DFT results

* Bi2S3 [R-3m]: PBE+D3(BJ) c13 22.03 GPa, c33 41.23 GPa, c44 23.87 GPa, Poisson's ratio from the Hill-averaged bulk and shear moduli 0.239
* zincblende gallium mononitride: DFT-LDA (remark: without LO-TO splitting) highest-frequency Γ mode without LO–TO splitting 592 1/cm; vs experiment: highest zone-centre phonon 552 cm⁻¹
* cubic double perovskite strontium iron molybdenum oxide, at p = 2 GPa: PET-OMat-S (machine-learned potential) average volume per atom 12.4 Å3/atom; vs experiment: Sr2FeMoO6 (I4/mmm) at ambient pressure: volume 12.28 Å³/atom (diffraction)
* h-Al2Ti, -3.6% biaxial strain parallel to (001): GGA-PBE (remark: without LO-TO splitting) highest-frequency Γ mode without LO–TO splitting 376 1/cm
* ZrLaNO2 [Pmma, orthorhombic], at p = 2.5 GPa: r²SCAN (remark: doubtful) hole effective mass (harmonic mean over directions) 0.662 m_e
* AgIn intermetallic [P3m1, trigonal], +0.8% biaxial strain parallel to (0001): GGA-PBEsol average volume per atom 20.4 Å3/atom
* CrRu2Si [Fm-3m]: GGA-PBEsol (remark: not the ground state) E_f -0.41 eV/atom
* Sr2InTaO6 (strontium indium tantalum oxide) [I4/m, tetragonal], lattice parameters set to Sr2GaTaO6 values: HSE06@PBE computed band gap 6.59 eV; vs experiment: unstrained Sr2InTaO6 (P21/c): band gap 3.84 eV (powder, diffuse reflectance)
* triiron phosphide [I-4, tetragonal]: GGA-PBE D(E) averaged from about 0.4 eV below to about 0.4 eV above E_F 0.914 states/eV per atom, spin polarization around the Fermi energy -32.59 %, largest local magnetic moment (spin contribution) 2.211 Bohr magnetons; vs experiment: ordered moment 1.25 μB (for Fe, neutron diffraction)
* AlMoN2 (aluminum molybdenum nitride) [P-3m1, trigonal]: rSCAN D(E) averaged from about 0.2 eV below to about 0.2 eV above E_F 0.275 states/eV per atom, avg. Fermi velocity v_F 6.656 10⁵ m/s
* Pb5S4Te [I4/m]: SevenNet-l3i5 (machine-learned potential) average volume per atom 28.7 Å3/atom
* tellurium(II) chloride [P42/mnm, tetragonal]: rev-vdW-DF2 average volume per atom 37.9 Å3/atom
* AgNiAsBr [R3m], at 3 GPa: PBE+SOC computed band gap 0.00 eV
* TaMoN (tantalum molybdenum nitride) [P4/nmm, tetragonal]: GGA-PBEsol average volume per atom 12.2 Å3/atom; vs experiment: volume 12.34 Å³/atom (diffraction)
* Hf2Ge2PI [P4mm, tetragonal]: PET-OMat-S (machine-learned potential) lowest optical-branch frequency at the BZ center (negative for an imaginary mode) 72.72 1/cm
* MoReTe4 (molybdenum rhenium telluride) [P-6m2, hexagonal], at p = 8 GPa: rev-vdW-DF2 lattice constant a 3.421 Å, unit cell dimension c 13.13 Å, mass density 9.892 g/cm3, average nearest-neighbor distance 2.697 Å, distance from molybdenum to the closest atom in its first coordination shell 2.700 Å, maximum distance from Mo to its first-shell neighbors 2.700 Å
* Ag3SnP7 (silver tin phosphide) [P21/m, monoclinic]: r²SCAN E_f -0.09 eV/atom
* AgCuCl2 (silver copper chloride) [R-3m, rhombohedral], at p = 4 GPa: GFN1-xTB (tight binding) average volume per atom 18.0 Å3/atom
* PdAuSn2 [P-3m1]: GGA-PBE E_f -0.35 eV/atom
* V5B2Si [I4/mcm], +0.8% biaxial strain in the (100) plane: r²SCAN unit cell dimension c 10.79 Å, mass density 5.626 g/cm3, average nearest-neighbor distance 2.178 Å, distance from silicon to the closest atom in its first coordination shell 2.462 Å, maximum distance from Si to its first-shell neighbors 2.698 Å, lattice strain Δd/d_0 of the (100) planes -0.346 %; vs experiment: unstrained V5B2Si (I4/mcm): a = 5.81, c = 10.79 Å (diffraction)
* titanium disulphide [P63mc, hexagonal]: PBE+D3(BJ) average volume per atom 18.5 Å3/atom; vs experiment: TiS2 (C2/m): volume 39.12 Å³/atom (diffraction)
* Mo2SSe2Te [P3m1, trigonal]: PBE+D3(BJ) computed smallest direct gap 0.821 eV
* TaWCo3Cu intermetallic [R3m, rhombohedral], -0.5% biaxial strain parallel to (0001): GGA-PBEsol D(E) averaged from about 0.2 eV below to about 0.2 eV above E_F 1.298 states/eV per atom
* cadmium monoxide, sheet: GGA-PBEsol E_vac − E_F 4.84 eV